{"formula": "indium aluminum nitride (InAlN₂)", "sg": "P3m1", "case": "neutral point defect V_Al, 36-atom simulation cell", "xc": "LDA", "computed widest gap near the Fermi level [eV]": 0.707, "computed gap between filled and empty levels [eV]": 0.000, "lab value": "Al0.5In0.5N (alloy, wurtzite, P63mc): optical gap 2.56 eV (film, sputtered on sapphire, degenerate n-type 10^20-10^21 cm-3, Burstein-Moss shifted)"}
{"formula": "Sn2Mo2Se7S", "sg": "Pm", "xc": "MACE-MPA-0 (machine-learned potential)", "remark": "doubtful: it includes the strain energy of another functional's geometry", "formation energy [eV per atom]": -0.33}
{"formula": "ZnTe", "sg": "P6422", "xc": "HSE", "computed band gap [eV]": 1.34, "lab value": "ZnTe (F-43m): band gap 2.39 eV (2 K)"}
{"formula": "indium gallium phosphide (In₃Ga₂P₅)", "sg": "I-4m2", "case": "(1 0 0) slab, 8.2 Å thick layer", "xc": "r²SCAN", "ionization energy [eV]": 5.43}
{"formula": "SnSi₂Ge₃", "sg": "P3m1", "case": "neutral point defect Si_Ge (next to 3 Si and 1 Sn), 24-atom cell, chemical potentials of the pure elements", "xc": "r²SCAN", "formation energy [eV]": 0.12}
{"formula": "cesium thallium tin fluoride (CsTlSnF₆)", "sg": "P3m1", "case": "neutral point defect Fᵢ, 27-atom simulation cell", "xc": "GGA-PBE", "net spin moment of the cell [μB]": 1, "largest spin moment on one atom [μB]": 0.195}
{"formula": "dhcp Al", "case": "neutral point defect Alᵢ, 48-atom simulation cell", "xc": "GGA-PBEsol", "largest shift of a host atom [Å]": 1.168}
{"formula": "CoAl2", "sg": "P2/m", "xc": "MACE-MPA-0 (machine-learned potential)", "volume [Å³ per atom]": 13.0}
{"formula": "WSeTe", "sg": "P6₃mc", "case": "nanosheet, 2 ML", "xc": "rev-vdW-DF2", "hole mass (harmonic mean over directions) [m_e]": 0.578}
{"formula": "Janus SnSSe", "sg": "P3m1", "case": "nanosheet, 3 ML", "xc": "PBE+D3(BJ)", "cleavage energy [J/m²]": 0.36}
{"formula": "lanthanum lutetium oxide (LaLuO₃)", "sg": "P3m1", "case": "(11-20) slab, 5.6 Å thick layer", "xc": "GGA-PBEsol", "computed band gap [eV]": 2.62, "lab value": "bulk LaLuO3 (perovskite, Pnma): optical gap 5.6 eV"}
{"formula": "wurtzite CdTe", "sg": "P63mc", "case": "(10-10) surface, 4.0 Å film", "xc": "HSE06@PBE", "computed band gap [eV]": 2.48, "lab value": "CdTe (wurtzite, P63mc): band gap 1.53 eV (nanostructure, micro-photoluminescence)"}